Simulation summary

Crystal	Space group	System	Functional	Remark	Result	lab value
IrAgCuGa	F-43m	-	PET-OMAD-S (machine-learned potential)	-	V/N 14 Å³/atom	-
ZrAg3KSe4	P-43m	-	GAM	-	formation energy -0.6 eV per atom	-
HfAg5	P4/mmm	+1% biaxial strain in the (001) plane	optB88-vdW	-	density of states within about 0.2 eV of the Fermi energy 0.572 states/eV per atom; average in-plane stress (tensile positive) 0.775 GPa	-
Zn2Co2Ge	P-3m1	uniaxial strain ε = -0.8% along [11-20]	r2SCAN	-	lattice parameter along the a axis 3.940 Å; unit-cell edge length c 4.950 Å; theoretical density 8.065 g/cm³; average nearest-neighbor distance 2.393 Å; d_min(Co–first shell) 2.340 Å; d_max from Co to its first coordination shell 2.608 Å	-
La4Se3S3	Pmc21	-	PBEsol	doubtful	mean clamped-ion dielectric constant 8.750; long-wavelength index of refraction (isotropic average) 2.958	-
Ca3MgSr2Ba6	Imm2	uniaxial strain ε = +1.5% along [100]	GAM	-	E_strained − E_unstrained 0.457 meV atom⁻¹; σ_uniaxial (tensile > 0) 0.278 GPa	-
CdLiRbO2	C2/m	-	r2SCAN	-	d_min(Li–first shell) 1.963 Å; d_max from Li to its first coordination shell 2.124 Å	-
NiZrSi	C2/m	-	HSE06	-	V/N 15 Å³/atom	-
cesium hexafluoroaurate	R-3	ε_biax = -3% in the (10-10) plane	PBEsol	without LO-TO splitting	highest-frequency Γ mode without LO–TO splitting 616 cm⁻¹	unstrained CsAuF6 (R-3): highest zone-centre phonon 640 cm⁻¹ (powder, infrared absorption)
Ga3PAsSb	Imm2	-	MS0	-	electron band mass 0.05 m_0	-
Li2AuAs	P63/mmc	-	HSEsol	without LO-TO splitting	highest-frequency Γ mode without LO–TO splitting 427 cm⁻¹	-
MnSrGe	P4/nmm	-	PBEsol	-	calculated energy gap 0.0 eV	-
MgCaGe3	Pmn2_1	-	PBEsol	-	formation energy -0.2 eV per atom	-
LuLaPS	R3m	-	PBEsol	-	Debye temperature from elastic wave velocities 327.6 K	-
Ag3Au4	I4/mmm	-	PBEsol	-	V/N 17 Å³/atom	-
BeCs4As2	R-3m	-	LDA	-	V/N 39 Å³/atom	-